Computed values

When Fr2NaFeF6 (space group Fm-3m) is calculated with r2SCAN+U, the enthalpy of formation is -2.90 eV atom⁻¹.
When SrZnUO5 (space group C2/c) is calculated with r2SCAN shifted to the HSE06 gap, the lowest photon energy with direct absorption coefficient α_dir ≥ 1 μm⁻¹ is 4.18 eV, the calculated absorption onset relative to the band gap is 0.48 eV, the lowest photon energy with direct absorption coefficient α_dir ≥ 10 μm⁻¹ is 4.71 eV, the α_direct at λ = 589 nm is 0.00 per μm and the ideal solar cell efficiency for a 0.5 μm thick absorber with direct absorption only is 0.0 %.
We ran r²SCAN on Sc3Ru2Zn (space group P-3m1, No. 164) (remark: metallic, and in good metals electrons carry most of the heat) and found that its K/G is 2.49, its longitudinal sound velocity is 5.44 km/s, its shear wave velocity is 2.78 km/s, its average speed of sound is 3.12 km/s, its θ_D is 362 K and its minimum lattice thermal conductivity κ_min is 0.93 W/m-K.
We ran r²SCAN on Tl5NpO6 (space group C2/m, No. 12) and found that its enthalpy of formation is -1.50 eV atom⁻¹.
When Ba4Te3S (space group Pmmm, No. 47) is calculated with r2SCAN+rVV10, the Bader partial charge averaged over Ba sites is 1.42 e, the Bader partial charge averaged over Te sites is -1.40 e and the Bader partial charge averaged over S sites is -1.50 e.
We ran r²SCAN on Ca2Pt4SnSi3 (space group P-4m2, No. 115) and found that its spectral reflectance R(λ) at 450 nm is 48 %, its spectral reflectance R(λ) at 550 nm is 61 %, its spectral reflectance R(λ) at 633 nm is 65 % and its spectral reflectance R(λ) at 650 nm is 64 %.
We ran r2SCAN+U+rVV10 on K2AgMnBr5 (space group Cmc21, No. 36) and found that its DOS effective mass m_d* of the conduction band is 0.41 m₀, its effective conduction band density of states (300 K) is 6.5e+18 cm^-3, its energy separation to the next conduction band of the same spin is 0.44 eV, its effective mass of holes is 6.9 m₀, its density of states effective mass of holes is 7.9 m₀ and its 300 K effective density of valence-band states N_V is 5.6e+20 cm^-3.
When BaZnSi (space group C2/m, No. 12) is calculated with r²SCAN, the enthalpy of formation is -0.36 eV atom⁻¹.
We ran r²SCAN on Ba2CdTeO6 (space group R-3, No. 148) and found that its tellurium 5p occupation number per atom is 1.2, its centroid of the occupied Te 5p PDOS (E_VBM = 0) is -4.85 eV, its oxygen 2p occupation number per atom is 5.2 and its centroid of the occupied O 2p PDOS (E_VBM = 0) is -1.75 eV.
When Ba2HfP2N6 (space group R-3m) is calculated with r²SCAN, the barium 5p occupation number per atom is 5.9, the centroid of the occupied Ba 5p PDOS (E_VBM = 0) is -12.35 eV, the hafnium 5d occupation number per atom is 2.0, the centroid of the occupied Hf 5d PDOS (E_VBM = 0) is -4.31 eV, the phosphorus 3p occupation number per atom is 1.5 and the centroid of the occupied P 3p PDOS (E_VBM = 0) is -5.21 eV.
We ran r²SCAN on Cu3Mg2SbO6 (space group R-3c, No. 167) and found that its hole effective mass m_h* in the (001) plane is 3.1 m₀ and its m_h* along c is 9.2 m₀.
We ran r2SCAN with spin–orbit coupling on K2SnAs2 (space group Ibam, No. 72) and found that its valence-band spin-splitting energy is 0.00 meV, its k-linear spin-splitting coefficient of the valence band is 0.00 eV Å, its conduction-band spin splitting is 0.00 meV and its conduction band spin splitting parameter α_c is 0.00 eV Å.
When Mg2RhSn2 (space group C2/m, No. 12) is calculated with r²SCAN, the electric field gradient V_zz at Rh is -3.35 ×10²¹ V/m² and the Rh-site field-gradient asymmetry parameter is 0.03.
We ran r2SCAN+rVV10 on K5AsS4Br2 (space group Amm2, No. 38) and found that its b-axis electron effective mass is 0.96 m₀, its electron m* (∥ c) is 2.0 m₀ and its electron effective mass along a is 18 m₀.
When Ca3YMn4O12 (space group Pm, No. 6) is calculated with r2SCAN+U, the plasma energy ħω_p is 2.31 eV, the √⟨v_F²⟩ is 4.36 ×10⁵ m/s, the figure of merit ρ_0λ is 41.9 ×10⁻¹⁶ Ω m², the minimum plasma frequency is 2.08 eV, the ω_p,max is 2.58 eV and the ρλ along the most favorable axis is 34.2 ×10⁻¹⁶ Ω m².
Experimentally, Ti2O3 (corundum, R-3c) has a band gap of 0.1 eV (earlier experiment). When Th2S3-type Ti2O3 (space group Pnma, No. 62) is calculated with HSE, the calculated VBM–CBM gap is 1.44 eV.